* orthorhombic Bi2 Ge1 Se1 Te3 (Imm2, #44), at 3 GPa: PET-MAD-S 1.6 (machine-learned potential) mean atomic volume 31 Å^3/atom
* rutile (titanium dioxide): PET-OMat-S (machine-learned potential) mean atomic volume 11 Å^3/atom [measured: volume = 10.41 Å³/atom (diffraction)]
* Cd2InVO6 (C2/m), -1% uniaxial strain along [001]: MACE-MPA-0 (machine-learned potential) mean atomic volume 12 Å^3/atom
* MgZnGe2O6 (R3), +1.5% biaxial strain in the (0001) plane: PBEsol mean atomic volume 10 Å^3/atom
* orthorhombic ordered Ga0.5Al0.5 (Aem2, #39): PBE mean atomic volume 20 Å^3/atom
* GaAlSb2 (P3m1): PET-MAD-S 1.6 (machine-learned potential) mean atomic volume 29 Å^3/atom
* tetragonal Au1 Cs2 I6 P1 (P4/mmm, #123): MACE-MPA-0 (machine-learned potential) mean atomic volume 40 Å^3/atom
* rhombohedral ordered In1.5Ga0.5O3 (R3, #146): SevenNet-l3i5 (machine-learned potential) mean atomic volume 12 Å^3/atom
* monoclinic ordered NiGe0.5Si0.5 (P21/m, #11): CHGNet 0.3.0 (machine-learned potential) mean atomic volume 13 Å^3/atom
* hexagonal La5 Sn3 (P63/mcm, #193): PBEsol mean atomic volume 33 Å^3/atom
* orthorhombic ordered Ge0.5Si0.5O2 (Cmmm, #65): MACE-MPA-0 (machine-learned potential) mean atomic volume 9 Å^3/atom
* ZrC (P63/mmc): r2SCAN mean atomic volume 13 Å^3/atom [measured: ZrC (Fm-3m): volume = 12.98 Å³/atom (298 K, diffraction)]
* orthorhombic ordered Cd0.5Zn0.5F2 (Cmmm, #65): PBEsol mean atomic volume 13 Å^3/atom
* TaNb3As2N2 (Pmm2): PBEsol mean atomic volume 14 Å^3/atom
* trigonal Cu5 Mo2 Ti3 (P3m1, #156): PET-OMat-S (machine-learned potential) mean atomic volume 14 Å^3/atom
* trigonal Al5 As3 Ga1 Sb3 (P3m1, #156): r2SCAN mean atomic volume 26 Å^3/atom
* Ba2ScTaO6 (P4/mmm), +1.5% biaxial strain in the (110) plane: PET-OMat-S (machine-learned potential) mean atomic volume 15 Å^3/atom
* tetragonal Co1 Ir1 Si2 (P4/mmm, #123): PBEsol mean atomic volume 12 Å^3/atom
* cubic Ge4 Si3 Ti1 (P-43m, #215): PBE mean atomic volume 23 Å^3/atom
* monoclinic ordered Ta0.5Nb0.5Al3 (C2/m, #12): LDA mean atomic volume 15 Å^3/atom
* tetragonal Ni9 Pb2 Sm1 (I41/amd, #141): PBE mean atomic volume 15 Å^3/atom
* tetragonal Al2 La1 Lu1 O6 (P4/mmm, #123), at 10 GPa: PBEsol mean atomic volume 10 Å^3/atom
* tetragonal ordered Mg0.25Zn0.75O (P4/mmm, #123): r2SCAN mean atomic volume 10 Å^3/atom
* NbCrCSi (R3m), at 6 GPa: PBE+rVV10L mean atomic volume 12 Å^3/atom